First-principles data

According to r2SCAN+rVV10, rubidium tin iodide (Rb₂SnI₄) (Cmce, no. 64) has a magnetic moment of 0.00 μ_B/atom. At the r2SCAN+U level, manganese vanadium fluoride (Mn₂VF₆) (P-31m, no. 162) shows a ρ of 4.02 g cm⁻³ and an energy above the lowest-energy combination of other phases of 38 meV/atom. At the r2SCAN+U level, strontium niobium molybdenum oxide (Sr₂NbMoO₆) (I4/m, no. 87) shows a calculated direct gap Eg^dir of 2.09 eV. According to r2SCAN+rVV10, Ti2NbCu (P42/mmc) has an enthalpy of formation of -0.03 eV/atom. According to r2SCAN, LaAg intermetallic (Cmcm, no. 63) has a cell volume per atom of 28.7 Å³/atom. Experimentally, LaAg (Pm-3m) has a volume of 26.58 Å³/atom (diffraction). According to r2SCAN, yttrium titanium boride (YTiB₄) (Cmmm, no. 65) has a magnetic moment of 0.08 μ_B/atom. At the r2SCAN+rVV10 level, Au₂TeS₂ (P2/c, no. 13) shows a ρ of 7.94 g cm⁻³ and a cohesive energy per atom of 3.25 eV/atom. According to r2SCAN, URhPdGaGe (P4/nmm, no. 129) has an enthalpy of formation of -0.69 eV/atom. According to PBE, yttrium cobalt silicide (YCo₂Si₂) (I4/mmm, no. 139) has a magnetic moment of 0.00 μ_B/atom. According to r2SCAN, barium cobalt nitride (BaCoN) (P4₂/mmc, no. 131) has a ρ of 6.15 g cm⁻³, a cohesive energy per atom of 4.31 eV/atom and an electronic DOS g(EF) of 0.339 per eV per atom. According to HSE06, lithium strontium gallium nitride (LiSrGaN₂) (P3m1, no. 156) has a calculated direct gap Eg^dir of 1.62 eV. According to r2SCAN0, magnesium zirconium fluoride (MgZrF₆) (R-3, no. 148) has a calculated bandgap energy of 10.58 eV. According to PBE, K2SrOsO6 (P21/c) has an enthalpy of formation of -1.70 eV/atom. At the r2SCAN level, sodium manganese fluoride (NaMn₂F₅) (P-42m, no. 111) shows a magnetic moment of 0.00 μ_B/atom. At the r2SCAN level, ruthenium antimonide (RuSb) (Pnma, no. 62) shows a cell volume per atom of 18.5 Å³/atom. As measured, it has a volume of 18.15 Å³/atom (diffraction). According to r2SCAN, Li₂Lu₂ON₂ (R-3m, no. 166) has a magnetic moment of 0.00 μ_B/atom. At the r2SCAN+rVV10 level, cobalt iodide (CoI₂) (P4₂/nmc, no. 137) shows a maximum on-site magnetic moment of 2.39 μB, a spontaneous magnetization of 0.00 T and a FM stabilisation energy against the most favourable competing order of -68 meV per magnetic atom. At the r2SCAN level, YMnC (P42/nnm) shows a cell volume per atom of 16.6 Å³/atom. According to r2SCAN, ZnFeS2 (P3m1) has a cell volume per atom of 19.5 Å³/atom. At the r2SCAN level, PrCuBi₂ intermetallic (P4/nmm, no. 129) shows a ρ of 9.84 g cm⁻³, an energy above the lowest-energy combination of other phases of 40 meV/atom and an electronic DOS g(EF) of 0.34 per eV per atom. At the r2SCAN level, vysotskite (PdS) (P42/m) shows a ρ of 6.61 g cm⁻³, an energy above the lowest-energy combination of other phases of -128 meV/atom and a cohesive energy per atom of 3.99 eV/atom. As measured, it has a density of 6.7 g/cm³ (tetragonal, 298 K) and a cohesive energy of 3.8 eV per atom. According to r2SCAN, CeTi₇Fe₈ intermetallic (Pm-3m, no. 221) has a ρ of 6.79 g cm⁻³, an energy above the lowest-energy combination of other phases of 117 meV/atom, a cohesive energy per atom of 4.72 eV/atom and an electronic DOS g(EF) of 0.85 per eV per atom. According to r2SCAN, BeHf4N5 (R3m) has an enthalpy of formation of -1.71 eV/atom. According to HSE06, RbSiF₅ (I-4, no. 82) has a cell volume per atom of 17.6 Å³/atom.